DFT (LDA) run on Ga3TeSeS, nanosheet, under an in-plane biaxial strain of +3% finished: calculated band gap = 1.32 eV
Tersoff (force field) run on orthorhombic ordered Si0.5Ge0.5 (Pnma, orthorhombic) finished: V/N = 21.3 A^3/atom
rev-vdW-DF2 run on monoclinic ordered MoSe0.25Te1.75 (Pm, monoclinic), under biaxial strain of +3% in the (001) plane finished: V/N = 25.9 A^3/atom
rev-vdW-DF2 run on orthorhombic PtSn4 (Ccce, orthorhombic), +1.5% (001) biaxial strain, out-of-plane dimension fixed finished: DOS near EF (about ±0.2 eV) = 0.367 states/eV per atom, mean biaxial stress (tension positive) = 2.057 GPa
r2SCAN+rVV10 run on fergusonite YNbO4 (C2/c), +2.25% uniaxial strain along [001] (remark: doubtful) finished: conduction-band effective mass = 1.63 m0
HSE06@PBE run on orthorhombic GaAlB2N4 (Amm2, orthorhombic) finished: calculated band gap = 4.44 eV
vdW-DF-cx run on hexagonal TaMoSe2Te2 (P-6m2, hexagonal), under biaxial strain of +1.2% in the (0001) plane finished: DOS near EF (about ±0.2 eV) = 0.690 states/eV per atom
DFT-r2SCAN run on tetragonal Pb2ZrTiO6 (P4/mmm, tetragonal) (remark: doubtful) finished: conduction-band effective mass = 0.82 m0
PET-OMat-S (machine-learned potential) run on inverse perovskite Lu3InN finished: V/N = 20.5 A^3/atom; vs experimental value: volume 20.39 Å³/atom (diffraction)
PET-OMAD-S (machine-learned potential) run on 2H-CuGaO2 (P63/mmc) finished: stiffness matrix element C44 = 24.09 GPa, Poisson's ratio (Hill) = 0.347, longitudinal sound velocity vl (polycrystalline) = 6.130 km/s, transverse sound velocity vt of the polycrystalline aggregate = 2.970 km/s, θD from the mean sound velocity = 448.1 K
WC run on tetragonal ordered Hf0.75Zr0.25O2 (P-42m, tetragonal) (remark: doubtful) finished: reciprocal of the direction-averaged inverse hole effective mass = 1.206 m0
SevenNet-0 (machine-learned potential) run on orthorhombic Fe2CoNi5 (Pmmm, orthorhombic) finished: incompressibility = 168 GPa